HSE06 gives tellurantimony (Sb2Te3) a calculated minimum direct band gap of 0.43 eV and a calculated electronic band gap Eg with SOC included of 0.00 eV. As measured, it has a band gap of 0.3 eV (rhombohedral).
HSE06 gives BaGa4O7 (space group P6_3/m, #176) a calculated minimum direct band gap of 4.95 eV.
HSE06 predicts that In3AlN4 (space group Cm, #8) has a calculated minimum direct band gap of 1.47 eV, a calculated electronic band gap Eg with SOC included of 1.47 eV, a mass per unit volume of 6.31 g/cm3 and an E_hull (compound itself excluded from the hull) of 126 meV atom⁻¹.
HSE06 gives AgAl(NH3)F4 (space group P21) a calculated minimum direct band gap of 4.36 eV and a calculated electronic band gap Eg with SOC included of 4.28 eV.
HSE06 predicts that B2TeO6 (space group P-1) has a calculated minimum direct band gap of 5.34 eV.
HSE06 predicts that LiTaSiO5 (space group Pnma, #62) has a calculated minimum direct band gap of 6.02 eV.
HSE06 predicts that Bi2CrSiO8 (space group P2_1/m, #11) has a calculated minimum direct band gap of 3.12 eV.
r²SCAN predicts that ScNbN2 (space group P6_3/mmc, #194) has a calculated minimum direct band gap of 0.06 eV.
HSE06 gives HgGaSbTe (space group R3m) a calculated minimum direct band gap of 0.23 eV and a calculated electronic band gap Eg with SOC included of 0.00 eV.
HSE06 gives MgHgIn4Se8 (space group P-4, #81) a calculated minimum direct band gap of 1.81 eV and a calculated electronic band gap Eg with SOC included of 1.67 eV.
HSE06 gives Tl2SeO4 (space group Pnma) a calculated minimum direct band gap of 4.58 eV and a calculated electronic band gap Eg with SOC included of 4.39 eV.
HSE06 predicts that BaAl2Te4 (space group I422, #97) has a calculated minimum direct band gap of 2.46 eV.
r²SCAN+U predicts that Cu3Mn2Ta2O12 (space group Pn-3, #201) has a calculated minimum direct band gap of 1.96 eV.
HSE06 gives ScAlO3 (space group P63cm) a calculated minimum direct band gap of 6.36 eV.
HSE06 gives SrRuH8 (space group I4_1/acd, #142) a calculated minimum direct band gap of 4.51 eV and a calculated electronic band gap Eg with SOC included of 4.42 eV.
HSE06 predicts that YBi3O6 (space group I-42m, #121) has a calculated minimum direct band gap of 3.48 eV.
HSE06 gives Mg3ZnO4 (space group Pmn2_1, #31) a calculated minimum direct band gap of 4.51 eV, a mass per unit volume of 3.55 g/cm3 and an E_hull (compound itself excluded from the hull) of 65 meV atom⁻¹.
HSE06 gives MgScVO4 (space group P4122) a calculated minimum direct band gap of 2.95 eV.
HSE06 gives Na3AgO2 (space group Ibam, #72) a calculated minimum direct band gap of 2.48 eV, a mass per unit volume of 3.95 g/cm3 and an E_hull (compound itself excluded from the hull) of -19 meV atom⁻¹.
HSE06 predicts that Gd3Bi3Cd2TeO13 (space group C2/m, #12) has a calculated minimum direct band gap of 2.12 eV.
HSE06 predicts that Ba2TiO4 (space group I4/mmm, #139) has a calculated minimum direct band gap of 3.48 eV.
HSE06 gives CaC2O4 (space group Pmna, #53) a calculated minimum direct band gap of 4.99 eV.
HSE06 predicts that Bi(HSeO3)(SeO3) (space group Cmc21) has a calculated minimum direct band gap of 5.25 eV.
r²SCAN+rVV10 predicts that CsRbNa2TiO4 (space group Ima2, #46) has a calculated minimum direct band gap of 4.19 eV.
HSE06 gives Ba3In2O6 (space group I4/mmm) a calculated minimum direct band gap of 2.89 eV, a calculated electronic band gap Eg with SOC included of 2.14 eV, a mass per unit volume of 6.44 g/cm3 and an E_hull (compound itself excluded from the hull) of -7 meV atom⁻¹. Measurements on Ba3In2O6 (I4/mmm) find a band gap of 2.8 eV (tetragonal, powder).
r²SCAN+rVV10 gives PbS (space group C2/m, #12) a calculated minimum direct band gap of 1.38 eV. Experiment gives PbS (rocksalt, Fm-3m) a smallest direct gap of 0.41 eV (300 K).
HSE06 gives Al4SiO8 (space group C2/m, #12) a calculated minimum direct band gap of 6.68 eV. In experiments on Al4SiO8 (mullite, Pbam), the band gap is 7.7 eV (single crystal, electron energy loss).
HSEsol gives BaZrN2 (space group P4/nmm, #129) a calculated minimum direct band gap of 1.99 eV, a calculated electronic band gap Eg with SOC included of 1.92 eV, a mass per unit volume of 6.02 g/cm3 and an E_hull (compound itself excluded from the hull) of -132 meV atom⁻¹. Experiment gives it a smallest direct gap of 1.99 eV (298 K, diffuse reflectance) and a band gap of 1.97 eV (polycrystal, optical absorption edge).
BEEF-vdW gives RHO-type zeolite SiO2 (space group Im-3m, #229) a calculated minimum direct band gap of 5.46 eV. When SiO2 (P42/mnm) is measured, the optical gap is 8.75 eV (single crystal, 290 K, optical absorption threshold).
HSE06 predicts that La2ZnP4 (space group P2_1, #4) has a calculated minimum direct band gap of 0.67 eV, a calculated electronic band gap Eg with SOC included of 0.55 eV, a mass per unit volume of 4.98 g/cm3 and an E_hull (compound itself excluded from the hull) of 71 meV atom⁻¹.
HSE06 predicts that CdGe(SO4)2 (space group C2/m, #12) has a calculated minimum direct band gap of 5.23 eV and a calculated electronic band gap Eg with SOC included of 4.86 eV.
HSE06 predicts that Ba2H3(BH4) (space group P3m1, #156) has a calculated minimum direct band gap of 3.44 eV.